[MN15-L] HfO (hafnium monoxide) in P-62m: theoretical band gap = 0.00 eV
[PET-OMat-S (machine-learned potential)] CdVO3 in Cmcm: cell volume per atom = 16.9 Å³/atom [experiment: CdVO3 (Pnma): volume 13.39 Å³/atom (diffraction)]
[CHGNet 0.3.0 (machine-learned potential)] ScMnAsO in P4/nmm, biaxial ε∥ = -0.5%, (001) plane: lowest zone-centre optic mode frequency (negative when imaginary) = -43.15 1/cm
[r2SCAN] BaZn2Sb in P4mm: ρλ figure of merit for basal-plane transport = 28.47 10⁻¹⁶ Ω m², ρλ along the c-axis = 19.39 10⁻¹⁶ Ω m²
[r2SCAN] TiAuGa in F-43m (remark: doubtful): directional harmonic mean hole mass ⟨1/mh*⟩⁻¹ = 0.879 m_0
[PBEsol] SbRhF6 in R-3: lowest zone-centre optic mode frequency (negative when imaginary) = 108.8 1/cm, ε∞ (isotropic average) = 4.759, static refractive index n(0) averaged over directions = 2.181
[PBEsol+D3(BJ)] Zn3NCl2I in Pm: CBM effective mass = 0.24 m_0
[LDA] Sc3InO in Pm-3m: cell volume per atom = 16.3 Å³/atom
[PBEsol] Rb3SeO4H in P-43m: static εr = 6.3
[HSE06] Sr6GeO8 in Fm-3m: cell volume per atom = 16.8 Å³/atom
[mBJ] Sc2BiSbO8 in Cmmm: CBM effective mass = 0.41 m_0
[PBEsol] Pb2Zn2S3Te in Pm: lowest zone-centre optic mode frequency (negative when imaginary) = 39.80 1/cm
[PET-OMat-S (machine-learned potential)] Cd2Hg3S3Se2 in Imm2, +1.2% biaxial strain in the (001) plane: cell volume per atom = 28.3 Å³/atom
[PBEsol] Mg2Sc2Cu in I4/mmm: cell volume per atom = 20.2 Å³/atom
[r2SCAN] TaMoW8 in P-1: E_f = -0.05 eV per atom
[PBEsol] Zr3TiO8 in P-43m, biaxial ε∥ = -0.8%, (001) plane: cell volume per atom = 10.6 Å³/atom
[PBEsol] Sn7Se2Te5 in C2/m, shear strain of +3% between the [100] and [010] directions: lowest zone-centre optic mode frequency (negative when imaginary) = -26.67 1/cm
[PBEsol] InBSb2 in P-4m2, -0.8% axial strain in the [001] direction: mean lateral strain ε_lat = 0.283 %
[PET-MAD-S 1.6 (machine-learned potential)] Pb8S3Se4Te in R3m: G_VRH = 23.80 GPa, modulus of elasticity (Hill average) = 61.52 GPa, elastic stiffness constant C11 = 79.44 GPa, elastic stiffness constant C12 = 28.33 GPa, elastic stiffness constant C13 = 40.15 GPa, elastic stiffness constant C33 = 67.69 GPa
[HSE06] Zn3SnO in Pm-3m: cell volume per atom = 15.9 Å³/atom
[HSE06] Mo2PtCo in Pmm2: vt (polycrystal) = 3.442 km/s, Debye characteristic temperature from elastic data = 475.9 K
[PBEsol] Ti2GaP in R-3m: bulk modulus B0 = 117 GPa
[LDA] TiNbGe2As2 in P4mm: cell volume per atom = 16.2 Å³/atom
[r2SCAN+SOC] Zn3SiGe2P6 in C2: CBM effective mass = 0.19 m_0